Task: estimate the r2SCAN+rVV10 result for Ba$_4$Ag$_3$Ge$_{20}$ [#223].
Answer: longitudinal speed of sound 4.07 km/s, transverse speed of sound 2.14 km/s and Debye temperature 248 K
Experiment gives Ba4Ag3Ge20 (Pm-3n) a Debye temperature of 240 K (type-I clathrate, diffraction, single-crystal XRD ADPs).

Task: estimate the vdW-DF3-opt2 result for hexagonal gallium(II) sulfide.
Answer: longitudinal speed of sound 4.09 km/s, transverse speed of sound 2.40 km/s and Debye temperature 264 K
When it is measured, the Debye temperature is 215 K (hexagonal).

Q: What does BLYP give for B2 TmCd?
A: The longitudinal speed of sound is 3.10 km/s, the transverse speed of sound is 1.61 km/s and the Debye temperature is 177 K.

Q: What does optB86b-vdW give for YbIn$_3$ [#221]?
A: The longitudinal speed of sound is 3.17 km/s, the transverse speed of sound is 1.84 km/s and the Debye temperature is 209 K.

Task: estimate the optB86b-vdW result for orthorhombic samarium chromite.
Answer: longitudinal speed of sound 6.54 km/s, transverse speed of sound 3.53 km/s and Debye temperature 521 K

Task: estimate the r2SCAN+D4 result for YNiGe$_3$ [#65].
Answer: longitudinal speed of sound 5.44 km/s, transverse speed of sound 3.20 km/s and Debye temperature 403 K
In experiments on it, the Debye temperature is 236 K (from the heat capacity, on a single crystal).

Task: estimate the DFT-PBEsol result for D019 Sc$_3$In.
Answer: longitudinal speed of sound 5.17 km/s, transverse speed of sound 2.99 km/s and Debye temperature 351 K
In experiments on it, the Debye temperature is 343 K (from elastic constants, sound velocity).

Q: What does DFT (LDA) give for L12 Cu$_3$Au?
A: The longitudinal speed of sound is 4.58 km/s, the transverse speed of sound is 2.17 km/s and the Debye temperature is 310 K.
Experiment gives it a Debye temperature of 285 K (calorimetric, low-temperature limit).

Task: estimate the r2SCAN+D3 result for Heusler Pd2HfAl [Fm-3m].
Answer: longitudinal speed of sound 4.39 km/s, transverse speed of sound 1.51 km/s and Debye temperature 202 K
As measured, it has a Debye temperature of 182 K (polycrystal, calorimetric, T³ term of the low-temperature heat capacity).

Task: estimate the vdW-DF2 result for hcp Re [P63/mmc].
Answer: longitudinal speed of sound 5.10 km/s, transverse speed of sound 2.75 km/s and Debye temperature 363 K
When it is measured, the longitudinal speed of sound is 5.33 km/s (ultrasonic), the transverse speed of sound is 2930 m/s (hcp) and the Debye temperature is 430 K (compiled low-temperature limit).

Q: What does MS2 give for PbFCl-type barium chloride fluoride?
A: The longitudinal speed of sound is 3.98 km/s, the transverse speed of sound is 2.09 km/s and the Debye temperature is 244 K.

Q: What does revPBE+D3 give for AlAs (aluminum arsenide)?
A: The longitudinal speed of sound is 5.87 km/s, the transverse speed of sound is 3.28 km/s and the Debye temperature is 382 K.
Experimentally, it has a longitudinal speed of sound of 5.7 km/s (approximate, derived from GaAs/AlAs superlattice line frequencies with elastic model, along growth axis, Raman folded acoustic phonons) and a Debye temperature of 417 K (sphalerite).

Q: What does vdW-DF3-opt2 give for sapphire (aluminum oxide)?
A: The longitudinal speed of sound is 10.7 km/s, the transverse speed of sound is 6.27 km/s and the Debye temperature is 1007 K.
When it is measured, the longitudinal speed of sound is 10.84 km/s (corundum, isotropic polycrystalline average), the transverse speed of sound is 6.4 km/s (corundum) and the Debye temperature is 1035 K (α, low-temperature limit).

Q: What does DFT (LDA) give for hexagonal tantalum diboride?
A: The longitudinal speed of sound is 7.04 km/s, the transverse speed of sound is 4.18 km/s and the Debye temperature is 664 K.
In experiments on TaB2 (P6/mmm), the Debye temperature is 452 K (calorimetric, low-temperature heat capacity).

Q: What does LAK give for chalcopyrite cadmium germanium arsenide?
A: The longitudinal speed of sound is 4.21 km/s, the transverse speed of sound is 2.33 km/s and the Debye temperature is 256 K.
Measurements on it find a longitudinal speed of sound of 3.78 km/s and a Debye temperature of 241 K (calorimetric, specific heat).

Q: What does BLYP give for CsCl-type cesium bromide?
A: The longitudinal speed of sound is 2.05 km/s, the transverse speed of sound is 1.08 km/s and the Debye temperature is 94.9 K.
Experimentally, it has a longitudinal speed of sound of 2.491 km/s (CsCl type, single crystal, 286 K, Hill average of single-crystal constants, ultrasonic pulse), a transverse speed of sound of 1.413 km/s (CsCl type, single crystal, 286 K, Hill average of single-crystal constants, ultrasonic pulse) and a Debye temperature of 136 K (from elastic constants).

Q: What does SCAN give for CrP$_4$ (chromium tetraphosphide) [#15]?
A: The longitudinal speed of sound is 7.92 km/s, the transverse speed of sound is 4.84 km/s and the Debye temperature is 622 K.

Task: estimate the LAK result for yttrium gallium garnet (Y$_3$Ga$_5$O$_{12}$).
Answer: longitudinal speed of sound 7.21 km/s, transverse speed of sound 4.05 km/s and Debye temperature 588 K
In experiments on Y3Ga5O12 (Ia-3d), the Debye temperature is 584.5 K (garnet).

Task: estimate the MS2 result for hcp cadmium.
Answer: longitudinal speed of sound 3.30 km/s, transverse speed of sound 1.79 km/s and Debye temperature 208 K
Experimentally, it has a longitudinal speed of sound of 2780 m/s, or 2.78 km/s (293 K), a transverse speed of sound of 1.5 km/s (293 K, isotropic solid) and a Debye temperature of 209 K (compiled low-temperature limit).

Q: What does revTPSS give for Tl-2212 (Tl-2212)?
A: The longitudinal speed of sound is 4.58 km/s, the transverse speed of sound is 2.54 km/s and the Debye temperature is 342 K.
Measurements on it find a Debye temperature of 260 K (calorimetric).

Q: What does LAK give for DyCuGe [#186]?
A: The longitudinal speed of sound is 4.34 km/s, the transverse speed of sound is 2.54 km/s and the Debye temperature is 307 K.

Q: What does DFT-PBE give for Ni2NbSn [Fm-3m]?
A: The longitudinal speed of sound is 4.91 km/s, the transverse speed of sound is 1.98 km/s and the Debye temperature is 259 K.
In experiments on it, the Debye temperature is 208 K (Heusler).

Q: What does BLYP give for CuAl2-type Zr$_2$Ni?
A: The longitudinal speed of sound is 4.29 km/s, the transverse speed of sound is 1.36 km/s and the Debye temperature is 167 K.
When it is measured, the longitudinal speed of sound is 4.3 km/s (tetragonal CuAl2-type, 300 K, ultrasonic sound velocity), the transverse speed of sound is 1.801 km/s (tetragonal CuAl2-type, 300 K, ultrasonic sound velocity) and the Debye temperature is 228 K (polycrystal, 295 K, from elastic constants, from measured room-temperature speeds of sound).

Task: estimate the rev-vdW-DF2 result for hexagonal ReB2 [P63/mmc].
Answer: longitudinal speed of sound 7.49 km/s, transverse speed of sound 4.66 km/s and Debye temperature 727 K
When ReB2 (P63/mmc) is measured, the Debye temperature is 738 K (polycrystal, 300 K, from elastic constants, resonant ultrasound spectroscopy).

Q: What does rev-vdW-DF2 give for Ba$_2$Cu$_3$O$_4$Cl$_2$ [#139]?
A: The longitudinal speed of sound is 4.22 km/s, the transverse speed of sound is 2.19 km/s and the Debye temperature is 254 K.

Task: estimate the AM05 result for α-beryllium oxide.
Answer: longitudinal speed of sound 11.8 km/s, transverse speed of sound 7.15 km/s and Debye temperature 1234 K
As measured, it has a longitudinal speed of sound of 12.391 km/s (wurtzite, 298 K, Hill average of single-crystal elastic constants, ultrasonic pulse), a transverse speed of sound of 7.279 km/s (wurtzite, 298 K, Hill average from single-crystal constants, ultrasonic pulse) and a Debye temperature of 1173 K (approximate).

Q: What does BEEF-vdW give for NaCl (sodium chloride)?
A: The longitudinal speed of sound is 4.61 km/s, the transverse speed of sound is 2.71 km/s and the Debye temperature is 313 K.
In the lab, NaCl (Fm-3m) shows a longitudinal speed of sound of 4.6 km/s (halite), a transverse speed of sound of 2.65 km/s (halite) and a Debye temperature of 320 K (from elastic constants).

Task: estimate the r2SCAN+rVV10 result for alpha-titanium(III) oxide.
Answer: longitudinal speed of sound 8.86 km/s, transverse speed of sound 4.56 km/s and Debye temperature 699 K
As measured, it has a longitudinal speed of sound of 8.523 km/s (α-Al2O3 type, 300 K, Hill average of single-crystal constants, ultrasonic pulse), a transverse speed of sound of 4.529 km/s (α-Al2O3 type, 300 K, Hill average of single-crystal constants, ultrasonic pulse) and a Debye temperature of 674 K (corundum, calorimetric).

Q: What does DFT-PBEsol give for KI [Fm-3m]?
A: The longitudinal speed of sound is 2.52 km/s, the transverse speed of sound is 1.38 km/s and the Debye temperature is 125 K.
Measurements on it find a longitudinal speed of sound of 2.54 km/s (rock salt, single crystal, 298 K, Hill average of single-crystal constants, ultrasonic pulse), a transverse speed of sound of 1.387 km/s (rock salt, single crystal, 298 K, Hill average of single-crystal constants, ultrasonic pulse) and a Debye temperature of 131 K (single crystal).

Task: estimate the optB86b-vdW result for BaMn$_2$P$_2$ [#139].
Answer: longitudinal speed of sound 5.32 km/s, transverse speed of sound 2.99 km/s and Debye temperature 373 K
When it is measured, the Debye temperature is 348 K (ThCr2Si2-type tetragonal, single crystal, calorimetric, low-temperature heat capacity).

Task: estimate the vdW-DF2 result for Ti$_2$GeC MAX phase [#194].
Answer: longitudinal speed of sound 6.85 km/s, transverse speed of sound 4.08 km/s and Debye temperature 554 K
Experimentally, it has a Debye temperature of 625 K (211 MAX phase, calorimetric).

Q: What does AM05 give for Eu$_2$O$_2$(SO$_4$) (europium oxysulfate) [#15]?
A: The longitudinal speed of sound is 5.00 km/s, the transverse speed of sound is 2.52 km/s and the Debye temperature is 362 K.
In the lab, it shows a Debye temperature of 360 K (powder, calorimetric, common value for Y, La, Eu compounds, ±50 K).